| Compound | Space group | measured | Method | Remark | Atomic volume [Å³ per atom] |
|---|---|---|---|---|---|
| InGa₄P₄Sb | Cm, #8 | - | PBEsol | - | 23 |
| Ba₂BiAs₅ | Cm, #8 | - | r2SCAN | - | 30 |
| UFeGa | P6̄2m, #189 | - | PBEsol | - | 16 |
| MoGeSi | P4/mmm, #123 | - | r2SCAN | - | 14 |
| Ti₂NbIn | P4/mmm, #123 | - | r2SCAN | - | 18 |
| CsKNa₂Te₂ | P3̄m1, #164 | - | r2SCAN | - | 38 |
| EuZnAl3 | F222 | - | PBEsol | - | 20 |
| KRhS₂ | C2/m, #12 | - | PBEsol | - | 20 |
| La₂AgCu | Pmn2₁, #31 | - | PET-MAD-S 1.6 (machine-learned potential) | doubtful: it relaxed to a cell whose proportions differ from the given one's by over 8% | 27 |
| Hf₂TaSSe₅ | Cm, #8 | - | rVV10 | - | 24 |
| Ru4Pd2Ni2Si5Ge3 | Cm | - | PET-OMat-S (machine-learned potential) | - | 14 |
| In6AlGaAs2Sb6 | Cm | - | PBEsol | - | 32 |
| Ag₄SnSe₅ | I4/m, #87 | - | PBEsol | - | 21 |
| Sc6RuP2 | P-62m | - | MACE-MPA-0 (machine-learned potential) | - | 19 |
| cotunnite PbCl₂ | - | volume 25.91 Å³/atom (diffraction) | HSE06 | - | 28 |
| ScMnCo2C | P4/mmm | - | PET-OMat-S (machine-learned potential) | - | 11 |